{"compound": "Ir3Pt2Al5", "space_group": "P4/mmm", "system": "+1% biaxial strain in the (001) plane", "method": "vdW-DF-C09", "near-Fermi-level density of states (DOS, window half-width ≈ 0.2 eV) [states/eV per atom]": 0.263}
{"compound": "CoPtPdNi5", "space_group": "P4/mmm, no. 123", "system": "-0.5% uniaxial deformation along [110]", "method": "DFT-PBEsol", "near-Fermi-level density of states (DOS, window half-width ≈ 0.2 eV) [states/eV per atom]": 1.409, "spin polarisation of the electronic states near the Fermi level [%]": -69.33, "largest local spin magnetic moment μ_spin [μ_B]": 1.856, "strain energy [meV per atom]": 0.243, "uniaxial stress (+ tensile, − compressive) [GPa]": -1.284}
{"compound": "NbV5", "space_group": "P-3m1", "method": "WC", "near-Fermi-level density of states (DOS, window half-width ≈ 0.2 eV) [states/eV per atom]": 1.649}
{"compound": "FeRuPt4Ni4", "space_group": "P4mm, no. 99", "system": "+1.5% isotropic strain within the (110) plane", "method": "DFT (LDA)", "near-Fermi-level density of states (DOS, window half-width ≈ 0.2 eV) [states/eV per atom]": 1.477, "spin polarisation of the electronic states near the Fermi level [%]": -33.73, "largest local spin magnetic moment μ_spin [μ_B]": 2.707}
{"compound": "Ir5Ni3", "space_group": "I-4m2, no. 119", "method": "HISS+SOC", "near-Fermi-level density of states (DOS, window half-width ≈ 0.2 eV) [states/eV per atom]": 0.770}
{"compound": "Pd5Au", "space_group": "P4/mmm, no. 123", "method": "DFT-PBEsol", "near-Fermi-level density of states (DOS, window half-width ≈ 0.2 eV) [states/eV per atom]": 1.711, "Hill-averaged shear modulus GH [GPa]": 50.76, "VRH-averaged elastic modulus E [GPa]": 140.4, "C11 [GPa]": 284.2, "C12 [GPa]": 136.5, "C13 [GPa]": 182.3}
{"compound": "alpha-Ta2C", "system": "applied [1-100]–[0001] shear of +3.38%", "method": "DFT-PBEsol", "remark": "doubtful: the k-mesh, or the interpolation on it, may be too coarse", "near-Fermi-level density of states (DOS, window half-width ≈ 0.2 eV) [states/eV per atom]": 0.259}
{"compound": "Rh2Pd3", "space_group": "R-3m, no. 166", "system": "pressurized to 2 GPa", "method": "DFT-r2SCAN", "near-Fermi-level density of states (DOS, window half-width ≈ 0.2 eV) [states/eV per atom]": 1.659}
{"compound": "RuCoCuAl", "space_group": "P4mm, no. 99", "method": "DFT-HSE06", "remark": "doubtful: the run may have ended in a false, metastable or unconverged electronic or spin state", "near-Fermi-level density of states (DOS, window half-width ≈ 0.2 eV) [states/eV per atom]": 0.366, "spin polarisation of the electronic states near the Fermi level [%]": -46.67, "largest local spin magnetic moment μ_spin [μ_B]": 1.765}
{"compound": "LaMnGe", "space_group": "P4/nmm", "system": "-2% uniaxial strain along [001]", "method": "DFT (LDA)", "near-Fermi-level density of states (DOS, window half-width ≈ 0.2 eV) [states/eV per atom]": 1.147, "spin polarisation of the electronic states near the Fermi level [%]": -43.73, "largest local spin magnetic moment μ_spin [μ_B]": 1.387, "E_MAE (easy axis > 0) [meV per atom]": 0.164, "MAE density (easy axis if positive) [MJ/m³]": 1.347, "orbital magnetic moment μL of the most magnetic species [μ_B]": 0.022, "lab value": "unstrained LaMnGe (P4/nmm): ordered moment = 2.41 μB (for Mn, 280 K, neutron powder diffraction)"}
{"compound": "Pb2CuO2Cl2", "space_group": "I4/mmm, no. 139", "method": "GAM", "near-Fermi-level density of states (DOS, window half-width ≈ 0.2 eV) [states/eV per atom]": 0.158}
{"compound": "Sc2FeAlC", "space_group": "P4/mmm, no. 123", "system": "pressurized to 6 GPa", "method": "DFT (LDA)", "near-Fermi-level density of states (DOS, window half-width ≈ 0.2 eV) [states/eV per atom]": 0.526}
{"compound": "ScHfCoNi", "space_group": "F-43m, no. 216", "system": "applied [001]–[110] shear of +1.12%", "method": "DFT-HSE06", "near-Fermi-level density of states (DOS, window half-width ≈ 0.2 eV) [states/eV per atom]": 0.517, "average Fermi velocity [10⁵ m/s]": 5.381, "strain energy [meV per atom]": 0.402, "shearing stress (τ) [GPa]": 0.716}
{"compound": "Nb3VRh4", "space_group": "I4/mmm, no. 139", "method": "HISS", "near-Fermi-level density of states (DOS, window half-width ≈ 0.2 eV) [states/eV per atom]": 0.584}
{"compound": "SrNbSe3", "space_group": "Pm-3m, no. 221", "method": "rSCAN", "near-Fermi-level density of states (DOS, window half-width ≈ 0.2 eV) [states/eV per atom]": 0.336}
{"compound": "Zr2FeSi2", "space_group": "C2/m, no. 12", "system": "-1% uniaxial deformation along [001]", "method": "DFT-HSE06", "near-Fermi-level density of states (DOS, window half-width ≈ 0.2 eV) [states/eV per atom]": 0.272, "strain energy [meV per atom]": 1.251, "uniaxial stress (+ tensile, − compressive) [GPa]": -2.699}
{"compound": "UPtAs2", "space_group": "P4/nmm, no. 129", "method": "DFT-HSE06", "near-Fermi-level density of states (DOS, window half-width ≈ 0.2 eV) [states/eV per atom]": 0.435, "spin polarisation of the electronic states near the Fermi level [%]": 7.59, "largest local spin magnetic moment μ_spin [μ_B]": 1.872}
{"compound": "TiIr5", "space_group": "F-43m", "method": "DFT (LDA)", "near-Fermi-level density of states (DOS, window half-width ≈ 0.2 eV) [states/eV per atom]": 1.422}
{"compound": "Ti3VFe4", "space_group": "P4/mmm", "method": "DFT-r2SCAN", "near-Fermi-level density of states (DOS, window half-width ≈ 0.2 eV) [states/eV per atom]": 0.786}
{"compound": "Ga3AlAsBi3", "space_group": "Pmm2, no. 25", "method": "DFT-HSE06", "near-Fermi-level density of states (DOS, window half-width ≈ 0.2 eV) [states/eV per atom]": 0.015}
{"compound": "Ni3AgCu2Al2", "space_group": "Pmmm", "method": "DFT-HSE06", "near-Fermi-level density of states (DOS, window half-width ≈ 0.2 eV) [states/eV per atom]": 0.201, "Hill-averaged shear modulus GH [GPa]": 67.52, "VRH-averaged elastic modulus E [GPa]": 176.6, "polycrystalline Poisson's ratio ν (Hill average)": 0.308, "speed of sound (longitudinal, polycrystalline) [km/s]": 5.567, "polycrystalline transverse sound velocity [km/s]": 2.933}
{"compound": "Hf3SSeTe4", "space_group": "P3m1", "system": "-0.8% biaxial strain in the (0001) plane", "method": "rev-vdW-DF2", "near-Fermi-level density of states (DOS, window half-width ≈ 0.2 eV) [states/eV per atom]": 0.264, "strain energy [meV per atom]": 1.055, "mean in-plane normal stress in the tension-positive convention [GPa]": -0.767}
{"compound": "Mg2Ni2Si3", "space_group": "C2/m, no. 12", "system": "-2% uniaxial deformation along [100]", "method": "DFT-PBEsol", "near-Fermi-level density of states (DOS, window half-width ≈ 0.2 eV) [states/eV per atom]": 0.295, "strain energy [meV per atom]": 3.326, "uniaxial stress (+ tensile, − compressive) [GPa]": -3.840}
{"compound": "Nb3CrC3", "space_group": "R3m, no. 160", "system": "+1.5% (0001) biaxial strain, out-of-plane dimension fixed", "method": "DFT-PBEsol", "near-Fermi-level density of states (DOS, window half-width ≈ 0.2 eV) [states/eV per atom]": 0.340, "strain energy [meV per atom]": 10.52, "mean in-plane normal stress in the tension-positive convention [GPa]": 9.755}
{"compound": "WCo2", "space_group": "C2/m, no. 12", "system": "pressurized to 12 GPa", "method": "HISS", "near-Fermi-level density of states (DOS, window half-width ≈ 0.2 eV) [states/eV per atom]": 0.511}
{"compound": "PbGe4", "space_group": "R-3m, no. 166", "system": "with the lattice vectors of SnGe4", "method": "TASK", "near-Fermi-level density of states (DOS, window half-width ≈ 0.2 eV) [states/eV per atom]": 0.167}
{"compound": "Cu2RhCo4Ni", "space_group": "P4/mmm, no. 123", "system": "with the lattice vectors of Ir2RhCo4Ni", "method": "DFT-HSE06", "near-Fermi-level density of states (DOS, window half-width ≈ 0.2 eV) [states/eV per atom]": 0.338, "spin polarisation of the electronic states near the Fermi level [%]": -33.29, "largest local spin magnetic moment μ_spin [μ_B]": 2.190}
{"compound": "Sr2AgMg", "space_group": "P21/m, no. 11", "method": "WC", "near-Fermi-level density of states (DOS, window half-width ≈ 0.2 eV) [states/eV per atom]": 0.685}
{"compound": "Ga4NAs3", "space_group": "Cm, no. 8", "system": "applied [010]–[100] shear of +2.25%", "method": "MS0", "near-Fermi-level density of states (DOS, window half-width ≈ 0.2 eV) [states/eV per atom]": 0.034}
{"compound": "TiNb2Pb", "space_group": "P42/mmc, no. 131", "method": "AM05", "near-Fermi-level density of states (DOS, window half-width ≈ 0.2 eV) [states/eV per atom]": 1.628, "largest local spin magnetic moment μ_spin [μ_B]": 0.000}
{"compound": "Al3P2Sb", "space_group": "Immm, no. 71", "method": "DFT-r2SCAN", "near-Fermi-level density of states (DOS, window half-width ≈ 0.2 eV) [states/eV per atom]": 0.217}
{"compound": "LuAgP2", "space_group": "P4/nmm, no. 129", "system": "with the lattice vectors of LuCuP2", "method": "DFT-PBEsol", "near-Fermi-level density of states (DOS, window half-width ≈ 0.2 eV) [states/eV per atom]": 0.278}